Task: estimate the PBEsol result for Nb5Ag2 (I4/mmm).
Answer: DOS near EF (about ±0.2 eV) 0.859 states/eV per atom

Task: estimate the HSE06 result for Y2Pd5Si2 (P4/mmm).
Answer: DOS near EF (about ±0.2 eV) 0.259 states/eV per atom, VRH shear modulus G 59.83 GPa, VRH Young's modulus 156.6 GPa, C11 188.3 GPa, C12 102.7 GPa and C13 110.2 GPa

Q: What does MS-PBEl give for V6AlSn (Pm-3) (remark: doubtful: the cells may be in different spin or electronic states, so their differences needn't come from the stated change)?
A: The DOS near EF (about ±0.2 eV) is 1.269 states/eV per atom.

Task: estimate the RPA@r²SCAN result for TiIrRhAl (I-4m2).
Answer: formation energy from the elements -1.02 eV atom⁻¹

Task: estimate the PBEsol result for AuPF6 (Fm-3m) (cell parameters taken from AuAsF6).
Answer: average electron effective mass 0.70 m₀

Q: What does BLYP give for V2Fe3Pt3 (Pmmm) (remark: doubtful)?
A: The DOS near EF (about ±0.2 eV) is 0.678 states/eV per atom, the spin polarization near the Fermi level is -82.92 % and the maximum spin magnetic moment on a single atom is 2.492 μB.

Q: What does MACE-MPA-0+D3(BJ) (machine-learned potential) give for chalcopyrite AgAlS2 (external pressure of 1 GPa)?
A: The V/N is 20.6 A^3/atom.
When AgAlS2 (I-42d) at ambient pressure is measured, the volume is 20.80 Å³/atom (diffraction).

Q: What does PBEsol+U give for TlCoF6 (R-3) (remark: doubtful: the average over energy may be far from the value at the Fermi level itself, and can even change the other way)?
A: The DOS near EF (about ±0.2 eV) is 0.487 states/eV per atom.

Q: What does rVV10 give for In3Te4 (R-3m) (-1.6% uniaxial strain along [1-100])?
A: The calculated E_gap is 0.00 eV.

Q: What does BEEF-vdW give for Co2Ga2Se5 (P-3m1)?
A: The DOS near EF (about ±0.2 eV) is 0.245 states/eV per atom, the spin polarization near the Fermi level is 81.42 % and the maximum spin magnetic moment on a single atom is 1.049 μB.

Q: What does r2SCAN give for LiIn3Sb2Te2 (P-4m2)?
A: The calculated E_gap is 0.57 eV.

Q: What does PBEsol give for Sn3Te2Se (R32)?
A: The V/N is 29.1 A^3/atom.

Task: estimate the r2SCAN result for CoNi5Al (I4mm).
Answer: DOS near EF (about ±0.2 eV) 0.977 states/eV per atom, spin polarization near the Fermi level -66.22 % and maximum spin magnetic moment on a single atom 1.952 μB

Task: estimate the LDA result for Sr2SI2 (R-3m).
Answer: V/N 34.1 A^3/atom

Q: What does HSE06 give for Ga2TaPO8 (Cmmm) (external pressure of 6 GPa)?
A: The a is 6.173 Å, the lattice constant b is 6.332 Å, the lattice constant c is 5.785 Å, the D_calc is 7.041 g/cc and the average nearest-neighbour interatomic distance is 1.798 Å.

Task: estimate the PBEsol result for Hf4C2AsSe (P-6m2) (-2.25% equibiaxial strain in (0001)).
Answer: V/N 15.1 A^3/atom

Q: What does r2SCAN give for K2MnI6 (Fm-3m)?
A: The V/N is 39.3 A^3/atom.

Task: estimate the TM result for Au3AlSbP (P2_1/m) (remark: doubtful: it includes the strain energy of another functional's geometry).
Answer: formation energy from the elements 0.01 eV atom⁻¹

Q: What does LDA give for PdCrSe4 (P2/m) (magnetic ordering: ferromagnetic) (remark: doubtful: it includes the strain energy of another functional's geometry)?
A: The formation energy from the elements is -0.34 eV atom⁻¹.

Q: What does HSE06 give for Co2PtCu4 (Imm2) (cell parameters taken from Co2PtNi4)?
A: The DOS near EF (about ±0.2 eV) is 0.306 states/eV per atom, the spin polarization near the Fermi level is -37.89 % and the maximum spin magnetic moment on a single atom is 2.279 μB.

Task: estimate the optB88-vdW result for HfNi2Al5 (I4/mmm) (-3% equibiaxial strain in (001)).
Answer: V/N 14.2 A^3/atom

Task: estimate the PBEsol result for Fe2NiZnC (P4/mmm).
Answer: magnetic moment 0.54 μB per atom

Task: estimate the HSE06+D3 result for C8H4N2 (P2_1/c) (external pressure of 3 GPa).
Answer: V/N 9.7 A^3/atom
As measured, C8H4N2 (P21/c) at ambient pressure has a volume of 11.77 Å³/atom (293 K, diffraction).

Q: What does MACE-MPA-0 (machine-learned potential) give for BaSrHg2P2 (P-3m1)?
A: The VRH shear modulus G is 12.18 GPa, the VRH Young's modulus is 33.12 GPa, the C11 is 65.17 GPa, the C12 is 32.91 GPa, the C13 is 34.36 GPa and the C33 is 38.32 GPa.